First-principles data

We ran DFT-PBEsol on Lu₂ZnS₄ (lutetium zinc sulfide) in Fd3̄m (same cell size and shape as Lu₂CdS₄) and found that its ν_H is 0.253, its polycrystalline P-wave velocity is 4.208 km s⁻¹, its polycrystalline transverse sound velocity is 2.420 km s⁻¹ and its Debye temperature from elastic constants is 279.5 K.

When cubic perovskite caesium cadmium fluoride is calculated with DFT-PBEsol, the ν_H is 0.318, the polycrystalline P-wave velocity is 4.212 km s⁻¹, the polycrystalline transverse sound velocity is 2.175 km s⁻¹ and the Debye temperature from elastic constants is 277.7 K. Measurements on it find a Poisson's ratio of 0.307 (perovskite (cubic), 298 K, Hill average from single-crystal constants, ultrasonic pulse), a longitudinal speed of sound of 4.226 km/s (cubic perovskite, 298 K, Hill average of single-crystal elastic constants, ultrasonic pulse) and a Debye temperature of 284.2 K (perovskite (cubic), 298 K, from elastic constants, from room-temperature elastic constants, Hill average).

We ran DFT-PBEsol on Na₂VNbO₆ (sodium vanadium niobium oxide) in Fm3̄m and found that its ν_H is 0.287, its polycrystalline P-wave velocity is 8.755 km s⁻¹, its polycrystalline transverse sound velocity is 4.787 km s⁻¹ and its Debye temperature from elastic constants is 710.0 K.

We ran DFT-r2SCAN on PdTe₂ (palladium ditelluride) in Pa3̄ and found that its ν_H is 0.353, its polycrystalline P-wave velocity is 3.659 km s⁻¹, its polycrystalline transverse sound velocity is 1.744 km s⁻¹ and its Debye temperature from elastic constants is 200.4 K. In experiments on PdTe2 (CdI2-type 1T, P-3m1), the Debye temperature is 207 K (single crystal, calorimetric, specific heat).

We ran DFT (LDA) on galena (lead sulphide) (initial symmetry R3m) and found that its ν_H is 0.274, its polycrystalline P-wave velocity is 3.730 km s⁻¹, its polycrystalline transverse sound velocity is 2.083 km s⁻¹ and its Debye temperature from elastic constants is 236.2 K. Experimentally, it has a Poisson's ratio of 0.28 (rock salt, ultrasonic sound velocity), a longitudinal speed of sound of 3460 m/s (NaCl type), a transverse speed of sound of 1900 m/s (300 K, ultrasonic pulse-echo) and a Debye temperature of 220 K (calorimetric, average over 20-260 K).

When the Th-Ni compound ThNi₂ in Fd3̄m is calculated with DFT-PBEsol, the ν_H is 0.354, the polycrystalline P-wave velocity is 4.145 km s⁻¹, the polycrystalline transverse sound velocity is 1.969 km s⁻¹ and the Debye temperature from elastic constants is 263.7 K.

We ran DFT-PBE on B1 titanium monocarbide and found that its ν_H is 0.213, its polycrystalline P-wave velocity is 10.06 km s⁻¹, its polycrystalline transverse sound velocity is 6.077 km s⁻¹ and its Debye temperature from elastic constants is 922.8 K. In experiments on it, the Poisson's ratio is 0.19 (bulk value), the longitudinal speed of sound is 10.03 km/s (298 K), the transverse speed of sound is 6.1 km/s (ceramic, 96% dense, pulse-echo ultrasonic) and the Debye temperature is 845 K (calorimetric, per gram-atom of alloy, low-temperature heat capacity).

When C in Fd-3m is calculated with DFT-r2SCAN, the ν_H is 0.067, the H_V (empirical estimate) is 82.83 GPa, the polycrystalline P-wave velocity is 18.29 km s⁻¹, the polycrystalline transverse sound velocity is 12.46 km s⁻¹ and the Debye temperature from elastic constants is 2271 K. Experimentally, it has a Poisson's ratio of 0.07 (diamond, CVD), a Vickers hardness of 100 GPa (diamond, microhardness), a longitudinal speed of sound of 18350 m/s, or 18.35 km/s (diamond, 293 K), a transverse speed of sound of 12300 m/s (diamond) and a Debye temperature of 1860 K (diamond).

When Mg₃SSeTe in P3m1 is calculated with DFT-PBE (remark: doubtful), the ν_H is 0.338.

We ran WC on rock-salt gallium(III) nitride in Fm3̄m and found that its ν_H is 0.228, its polycrystalline P-wave velocity is 7.669 km s⁻¹, its polycrystalline transverse sound velocity is 4.552 km s⁻¹ and its Debye temperature from elastic constants is 709.3 K. Measurements on GaN (P63mc) find a Poisson's ratio of 0.183 (298 K) and a transverse speed of sound of 4.444 km/s (single crystal, average of measured single-crystal elastic constants). Measurements on GaN (wurtzite, P63mc) find a longitudinal speed of sound of 8 km/s and a Debye temperature of 600 K.

When vacancy-ordered double perovskite rubidium hexachlorohafnate in Fm3̄m is calculated with DFT-PBEsol, the ν_H is 0.268, the polycrystalline P-wave velocity is 2.639 km s⁻¹, the polycrystalline transverse sound velocity is 1.486 km s⁻¹ and the Debye temperature from elastic constants is 162.2 K.

We ran DFT-PBE on rock-salt rubidium chloride and found that its ν_H is 0.272, its polycrystalline P-wave velocity is 3.036 km s⁻¹, its polycrystalline transverse sound velocity is 1.698 km s⁻¹ and its Debye temperature from elastic constants is 168.1 K. In the lab, RbCl (Fm-3m) shows a Poisson's ratio of 0.296 (rock salt, 300 K, Hill average of single-crystal elastic constants, resonance), a longitudinal speed of sound of 3.07 km/s (rock salt, 300 K, Hill average of single-crystal elastic constants, ultrasonic pulse), a transverse speed of sound of 1.658 km/s (rock salt, 298 K, Hill average of single-crystal elastic constants, ultrasonic pulse) and a Debye temperature of 168.8 K (NaCl structure, from elastic constants, near 0 K).

We ran DFT-PBEsol on CsCl-type LiAg in Pm-3m and found that its ν_H is 0.364.

We ran DFT-PBE on RbSnBr₃ (rubidium tin tribromide) in Pm3̄m and found that its ν_H is 0.319, its polycrystalline P-wave velocity is 2.881 km s⁻¹, its polycrystalline transverse sound velocity is 1.487 km s⁻¹ and its Debye temperature from elastic constants is 144.5 K.

We ran r2SCAN+D3(BJ) on rock-salt strontium monotelluride in Fm3̄m and found that its ν_H is 0.238, its polycrystalline P-wave velocity is 3.751 km s⁻¹, its polycrystalline transverse sound velocity is 2.199 km s⁻¹ and its Debye temperature from elastic constants is 217.8 K.

When Li3As in Pm-3m is calculated with DFT-PBE, the ν_H is 0.270, the polycrystalline P-wave velocity is 4.936 km s⁻¹, the polycrystalline transverse sound velocity is 2.769 km s⁻¹ and the Debye temperature from elastic constants is 366.0 K.

When Sb₂Mn₂O₇ in Fd3̄m is calculated with DFT-PBEsol (remark: not the ground state), the ν_H is 0.304, the polycrystalline P-wave velocity is 7.024 km s⁻¹, the polycrystalline transverse sound velocity is 3.725 km s⁻¹ and the Debye temperature from elastic constants is 554.2 K.

When cubic rubidium cadmium trifluoride in Pm3̄m is calculated with DFT-PBEsol, the ν_H is 0.328, the polycrystalline P-wave velocity is 4.379 km s⁻¹, the polycrystalline transverse sound velocity is 2.214 km s⁻¹ and the Debye temperature from elastic constants is 286.5 K. Measurements on RbCdF3 (Pm-3m) find a Poisson's ratio of 0.316 (perovskite (cubic), 298 K, Hill average from single-crystal constants, ultrasonic pulse), a longitudinal speed of sound of 4.387 km/s (perovskite (cubic), 298 K, Hill average from single-crystal constants, ultrasonic pulse), a transverse speed of sound of 2.274 km/s (perovskite (cubic), 298 K, Hill average from single-crystal constants, ultrasonic pulse) and a Debye temperature of 294.5 K (perovskite (cubic), 298 K, from elastic constants, from room-temperature elastic constants, Hill average).

We ran DFT (LDA) on cubic SrTiO3 in Pm-3m and found that its ν_H is 0.236, its polycrystalline P-wave velocity is 8.398 km s⁻¹, its polycrystalline transverse sound velocity is 4.938 km s⁻¹ and its Debye temperature from elastic constants is 721.2 K. Experimentally, SrTiO3 (Pm-3m) has a Poisson's ratio of 0.236, a longitudinal speed of sound of 8.03 km/s (perovskite, isotropic aggregate), a transverse speed of sound of 4.778 km/s (perovskite, cubic, 298 K, Hill average of single-crystal constants, ultrasonic pulse) and a Debye temperature of 515 K (from heat capacity below 9 K, on a single crystal).

We ran DFT-PBE on rock-salt muriate of potash in Fm3̄m and found that its ν_H is 0.259, its polycrystalline P-wave velocity is 3.882 km s⁻¹, its polycrystalline transverse sound velocity is 2.216 km s⁻¹ and its Debye temperature from elastic constants is 229.8 K. When it is measured, the Poisson's ratio is 0.29 (rocksalt), the longitudinal speed of sound is 3.92 km/s (298 K), the transverse speed of sound is 2.196 km/s (rock salt, single crystal, 298 K, Hill average of single-crystal elastic constants, ultrasonic pulse) and the Debye temperature is 230 K (sylvite).

We ran DFT-PBEsol on cubic PbHfO3 in Pm-3m and found that its ν_H is 0.281, its polycrystalline P-wave velocity is 5.418 km s⁻¹, its polycrystalline transverse sound velocity is 2.988 km s⁻¹ and its Debye temperature from elastic constants is 412.8 K.

We ran DFT-PBE on pyrite-type nickel diarsenide in Pa3̄ and found that its ν_H is 0.291, its polycrystalline P-wave velocity is 5.172 km s⁻¹, its polycrystalline transverse sound velocity is 2.808 km s⁻¹ and its Debye temperature from elastic constants is 368.4 K.

We ran DFT-PBEsol on rock-salt magnesium sulphide and found that its ν_H is 0.216, its polycrystalline P-wave velocity is 7.529 km s⁻¹, its polycrystalline transverse sound velocity is 4.531 km s⁻¹ and its Debye temperature from elastic constants is 576.0 K.

When SrMgGe (strontium magnesium germanide) in F4̄3m is calculated with DFT (LDA), the ν_H is 0.279, the polycrystalline P-wave velocity is 4.348 km s⁻¹, the polycrystalline transverse sound velocity is 2.408 km s⁻¹ and the Debye temperature from elastic constants is 265.9 K.

We ran r2SCAN+SOC on cubic tungstic oxide and found that its ν_H is 0.272, its polycrystalline P-wave velocity is 7.905 km s⁻¹, its polycrystalline transverse sound velocity is 4.424 km s⁻¹ and its Debye temperature from elastic constants is 613.2 K. Experimentally, WO3 (phase not stated) has a Debye temperature of 380 K (1 to 55 K, calorimetric, heat capacity).

We ran DFT-PBE on wurtzite AlAs in P63mc (on the lattice of GaAs) (remark: doubtful) and found that its ν_H is 0.253. In the lab, unstrained AlAs (zincblende, F-43m) shows a Poisson's ratio of 0.3.

We ran DFT-PBE on LaPb3 in Pm-3m and found that its ν_H is 0.335, its polycrystalline P-wave velocity is 2.619 km s⁻¹, its polycrystalline transverse sound velocity is 1.306 km s⁻¹ and its Debye temperature from elastic constants is 138.7 K.

We ran optB88-vdW on CaTaO3 in Pm-3m and found that its ν_H is 0.343, its polycrystalline P-wave velocity is 6.437 km s⁻¹, its polycrystalline transverse sound velocity is 3.149 km s⁻¹ and its Debye temperature from elastic constants is 449.0 K.

When ScAs (scandium monoarsenide) in Fm3̄m (same cell size and shape as YAs) is calculated with DFT-PBE, the ν_H is 0.159, the polycrystalline P-wave velocity is 4.538 km s⁻¹, the polycrystalline transverse sound velocity is 2.889 km s⁻¹ and the Debye temperature from elastic constants is 324.2 K.

We ran AM05 on Sc in Fm-3m and found that its ν_H is 0.307, its polycrystalline P-wave velocity is 5.295 km s⁻¹, its polycrystalline transverse sound velocity is 2.792 km s⁻¹ and its Debye temperature from elastic constants is 323.2 K. Experiment gives Sc (P63/mmc) a Poisson's ratio of 0.279 (polycrystal, 295 K), a longitudinal speed of sound of 5.57 km/s (polycrystal, transducer transit time), a transverse speed of sound of 3.07 km/s (polycrystal, transducer transit time) and a Debye temperature of 360 K (calorimetric, low-temperature limit).

We ran PBE+D3(BJ) on RbCdBr₃ (rubidium cadmium tribromide) in Pm3̄m and found that its ν_H is 0.309, its polycrystalline P-wave velocity is 3.197 km s⁻¹, its polycrystalline transverse sound velocity is 1.682 km s⁻¹ and its Debye temperature from elastic constants is 174.0 K.

When PbSrSn₂O₆ (lead strontium tin oxide) in Fm3̄m is calculated with PW91, the ν_H is 0.260, the polycrystalline P-wave velocity is 5.954 km s⁻¹, the polycrystalline transverse sound velocity is 3.392 km s⁻¹ and the Debye temperature from elastic constants is 466.5 K.